We ran DFT-PBE on Si3C2Ge (space group Imm2) (remark: doubtful: it includes the strain energy of another functional's geometry) and found that its E_f is 0.1 eV/atom.
When MoWO₆ (space group #99) is calculated with DFT-PBE, the E_f is -2.0 eV/atom.
We ran DFT-PBEsol on dipotassium trisulfide (K₂S₃) (space group #36) and found that its E_f is -0.8 eV/atom. As measured, it has a formation enthalpy of -467.3 kJ/mol (powder, 298.15 K, National Bureau of Standards selected value from evaluated thermochemical measurements).
We ran DFT-PBEsol on Ca₃NP (space group #62) and found that its E_f is -1.1 eV/atom.